DFT results

Experiment gives PrAs (Fm-3m) a = 6.01 Å (NaCl type, 298 K). At the rVV10 level, PrAs [Fm-3m] shows an a of 6.129 Å. Experimentally, CdSO4 (Pmn21) has a = 6.558, b = 4.698, c = 4.719 Å (diffraction, on the paper's own axes). According to r2SCAN0, α-CdSO4 [No. 31] has an a of 6.533 Å, a cell parameter along the b axis of 4.699 Å and a c lattice constant of 4.724 Å. As measured, Na2SiO3 (Cmc21) has a = 10.43, b = 6.02, c = 4.81 Å (diffraction, on the paper's own axes). According to MS2, Na2SiO3 [No. 36] has an a of 10.500 Å, a cell parameter along the b axis of 6.075 Å and a c lattice constant of 4.786 Å. Measurements on La2MgTiO6 (P21/c) find a = 5.564 Å (powder XRD, on the paper's own axes). According to r2SCANh, double perovskite La2MgTiO6 has an a of 5.547 Å, a cell parameter along the b axis of 5.575 Å, a c lattice constant of 9.604 Å and a β angle of 125.20 deg. As measured, FeTiO3 (R-3) has a = 5.09, c = 14.06 Å (E2_2). According to LDA, ilmenite (FeTiO3) has an a of 4.966 Å and a c lattice constant of 13.698 Å. In the lab, CeSi (Pnma) shows a = 8.301, b = 3.966, c = 5.965 Å (295 K, neutron powder diffraction, on the paper's own axes). According to revTPSS, CeSi [No. 62] has an a of 8.111 Å, a cell parameter along the b axis of 3.857 Å and a c lattice constant of 5.814 Å. When La2Zr2O7 (Fd-3m) is measured, a = 10.786 Å (diffraction). At the RPBE level, La2Zr2O7 pyrochlore shows an a of 10.941 Å. In experiments on Na2In2GeS6 (Cc), a = 12.165, b = 7.821, c = 12.236 Å (single crystal, 293 K, single-crystal X-ray diffraction, on the paper's own axes). According to r2SCAN+D3, Na2In2GeS6 [No. 9] has an a of 12.158 Å, a cell parameter along the b axis of 7.755 Å, a c lattice constant of 12.290 Å and a β angle of 109.09 deg. In the lab, SrMgSnSe4 (Fdd2) shows a = 21.76, b = 21.858, c = 13.406 Å (293 K, diffraction, on the paper's own axes). At the r2SCAN+rVV10 level, SrMgSnSe4 [No. 43] shows an a of 21.787 Å, a cell parameter along the b axis of 21.918 Å and a c lattice constant of 13.425 Å. In experiments on CdGeAs2 (I-42d), a = 5.94 Å (chalcopyrite). At the r2SCANh level, chalcopyrite CdGeAs2 shows an a of 5.966 Å and a c lattice constant of 11.260 Å. In experiments on Na2Te (Fm-3m), a = 7.314 Å (antifluorite). At the r2SCAN+D3 level, antifluorite Na2Te shows an a of 7.207 Å. In the lab, TiPt (Pmma) shows a = 4.55 Å (powder, X-ray diffraction, on the paper's own axes). According to PBEsol, B19 TiPt has an a of 4.574 Å, a cell parameter along the b axis of 2.740 Å and a c lattice constant of 4.824 Å.